Q: What does MACE-MPA-0 (machine-learned potential) give for Hf2Si6C7Ge (P3m1)?
A: The volume is 12.9 Å^3/atom.

Q: What does PET-OMat-S (machine-learned potential) give for VSnS$_4$ (Cmmm)?
A: The volume is 21.0 Å^3/atom.

Task: estimate the DFT (PBE) result for SiWO$_5$ (I4mm).
Answer: volume 15.1 Å^3/atom

Q: What does GFN1-xTB (tight binding) give for WMo3S8 (Imm2) (+1.2% biaxial strain in the (010) plane) (remark: doubtful: it relaxed to a cell whose proportions differ from the given one's by over 8%)?
A: The volume is 17.9 Å^3/atom.

Q: What does DFT (r2SCAN) give for ordered In$_{0.5}$Al$_{0.5}$P$_{0.25}$As$_{0.75}$ (R3m) (-0.8% biaxial strain parallel to (11$\bar{2}$0))?
A: The volume is 19.9 Å^3/atom.

Q: What does PET-OMAD-S (machine-learned potential) give for Ni$_3$Zn$_2$Al (P4/mmm) (uniaxially strained by +1.2% along [110])?
A: The volume is 11.6 Å^3/atom.

Task: estimate the PET-OMat-S (machine-learned potential) result for Co$_4$Hf$_4$Ge$_7$ (I4/mmm) (+0.5% biaxial strain parallel to (001)).
Answer: volume 15.2 Å^3/atom

Q: What does PET-OMat-S (machine-learned potential) give for GaVCGe (P3m1)?
A: The volume is 15.7 Å^3/atom.

Q: What does DFT (PBEsol) give for ordered Ta$_{0.5}$Nb$_{0.5}$W (Pmmm)?
A: The volume is 16.5 Å^3/atom.

Q: What does EAM (force field) give for CoAu$_2$Cu (C2/m) (under 12 GPa)?
A: The volume is 13.4 Å^3/atom.

Task: estimate the SevenNet-l3i5+D3(BJ) (machine-learned potential) result for rhombohedral LaAlO$_3$ (uniaxially strained by +3% along [0001]).
Answer: volume 11.1 Å^3/atom
Experiment gives unstrained LaAlO3 (R-3c) a volume of 11.05 Å³/atom (diffraction).

Task: estimate the PBE+D3(BJ) result for Ga$_2$NP (P$\bar{6}$m2).
Answer: volume 19.6 Å^3/atom

Task: estimate the vdW-DF-C09 result for ordered In$_{0.5}$Ga$_{0.5}$O (P4mm) (remark: doubtful: it relaxed to a cell whose proportions differ from the given one's by over 8%).
Answer: volume 15.2 Å^3/atom

Task: estimate the rev-vdW-DF2 result for CdTeMoO6 (P-421m) (+1.2% biaxial strain in the (001) plane).
Answer: volume 14.4 Å^3/atom
When unstrained CdTeMoO6 (P-421m) is measured, the volume is 14.05 Å³/atom (diffraction).

Q: What does PBE+D3(BJ) give for Sb2STe2 (R3m) (+2.25% biaxial strain in the (0001) plane)?
A: The volume is 29.0 Å^3/atom.

Q: What does DFT (r2SCAN) give for CoAuSn$_8$ (C222)?
A: The volume is 23.7 Å^3/atom.

Q: What does DFT (r2SCAN) give for ordered HgS$_{0.5}$Se$_{0.5}$ (P3m1)?
A: The volume is 27.9 Å^3/atom.

Q: What does DFT (PBE) give for LiAuO (I4/mmm)?
A: The volume is 13.9 Å^3/atom.

Task: estimate the rev-vdW-DF2 result for WReS4 (P-6m2) (at 6 GPa).
Answer: volume 16.2 Å^3/atom

Task: estimate the DFT (PBE) result for ordered Ge$_{1.5}$Si$_{1.5}$N$_4$ (Pm).
Answer: volume 11.6 Å^3/atom

Q: What does DFT (LDA) give for Ag$_3$Cu$_3$Sn$_2$ (Pmm2)?
A: The volume is 15.6 Å^3/atom.

Q: What does DFT (PBEsol) give for KGeAsF2 (P-6m2) (at 1.5 GPa)?
A: The volume is 19.7 Å^3/atom.

Q: What does DFT (PBE) give for ordered Mg$_{0.5}$Zn$_{0.5}$O (P3m1) (+0.5% biaxial strain parallel to (0001))?
A: The volume is 12.3 Å^3/atom.

Task: estimate the DFT (PBE) result for NaCl.
Answer: volume 23.0 Å^3/atom
In the lab, NaCl (Fm-3m) shows a volume of 22.42 Å³/atom (295 K, diffraction).